[rev-vdW-DF2] BaTeSe [Imm2], V_Ba× (next to 3 Se and 4 Te), 36-atom supercell, elemental reference states (remark: doubtful: it includes the strain energy of another functional's geometry): energy of formation = 5.04 eV
[HSE] MgBeSi2P4 [I-4]: E_form = -0.42 eV per atom
[HSE] Ca4PdIn [C2/c], (001) surface, 8.4 Å film: E_vac − EF = 2.89 eV
[HSE] ScAlGe [Cmcm], (100) surface, 7.9 Å film: calculated VBM–CBM gap = 0.00 eV
[HSE] A15 Nb₃Ga [Pm-3n]: average volume per atom = 17.1 A^3/atom; vs observed: volume = 17.21 Å³/atom (diffraction)
[SevenNet-0 (machine-learned potential)] WRu₂Ni [P4/mmm], Ni_W×, 32-atom supercell, elemental reference states: energy of formation = 1.07 eV
[GGA-PBEsol] SnSiGe2 [Imm2], (010) surface, 13.6 Å film, hydrogen-capped: surface energy referenced to the bulk and molecular H₂ = 0.364 J/m2
[GGA-PBEsol] Nb₄VIr₅ [P4/mmm]: density of states within about 0.2 eV of the Fermi energy = 0.899 states/eV per atom
[v2-sregTM] L12 PtNi3 [Pm-3m]: density of states within about 0.4 eV of the Fermi energy = 1.274 states/eV per atom, spin polarization near EF = -61.74 %, maximum spin magnetic moment on a single atom = 0.775 Bohr magnetons
[r²SCAN] ordered In₀.₆₂₅Al₀.₃₇₅P [Cm], N_P (site 1 of 8), 1 out of 16: lattice constant a = 27.24 Å, unit-cell parameter b = 4.007 Å, c = 6.955 Å, average nearest-neighbor distance at the 4-coordinate dopant site = 2.231 Å, relative change in volume per atom = -2.917 %
[SCAN+rVV10] AlIn₂Ga₅As₇Sb [Pm] (remark: doubtful: it includes the strain energy of another functional's geometry): ΔH_mix relative to In₃Ga₅As₇Sb (Pm) and Al₃Ga₅As₇Sb (Pm) = 7.453 meV/atom
[GGA-PBEsol] Ba₂Au₂SnAs [P-6m2], V_Au× (next to 3 As), simulation box of 24 atoms: density of states within about 0.4 eV of the Fermi energy = 0.564 states/eV per atom